compound	symmetry	system	functional	remark	highest optical phonon frequency at Γ [cm^-1]	experiment
LaIr3Ge2	P6/mmm	under uniaxial strain of +3% in the [1-100] direction, other dimensions fixed	DFT-r2SCAN	without LO-TO splitting	256	-
osbornite (TiN)	-	-	AM05	without LO-TO splitting	536	-
In3Ga2P5	R3m	-	PET-OMat-S (machine-learned potential)	without LO-TO splitting	353	-
ScNbNi2	Pm	-	MACE-MPA-0 (machine-learned potential)	without LO-TO splitting	207	-
ordered AlAs0.5Sb0.5	P-4m2	biaxially strained by +3% in the (001) plane, cell otherwise fixed	DFT-PBEsol	without LO-TO splitting	333	-
SrMg2N2	P-3m1	-	DFT-PBE	without LO-TO splitting	476	-
MgCdZn2O4	Amm2	+1.6% uniaxial strain along [010]	PET-OMat-S (machine-learned potential)	without LO-TO splitting	557	-
ZrGeO4	P4/mmm	-	SevenNet-l3i5 (machine-learned potential)	without LO-TO splitting	656	ZrGeO4 (I41/a): highest zone-centre phonon = 802 cm⁻¹ (powder, Raman spectroscopy)
β-HgS	F-43m	on the lattice of CdS	DFT-r2SCAN	without LO-TO splitting	177	HgS (F-43m): highest zone-centre phonon = 177 cm⁻¹ (film, optical spectra)
GeTiO3	P4mm	-	DFT-PBEsol	without LO-TO splitting	815	-
α-rhombohedral B	-	-	DFT-PBEsol	without LO-TO splitting	1183	-
V2NbMoO8	Cmmm	-	PET-OMat-S (machine-learned potential)	doubtful: it relaxed to a cell whose proportions differ from the given one's by over 8%; without LO-TO splitting	719	-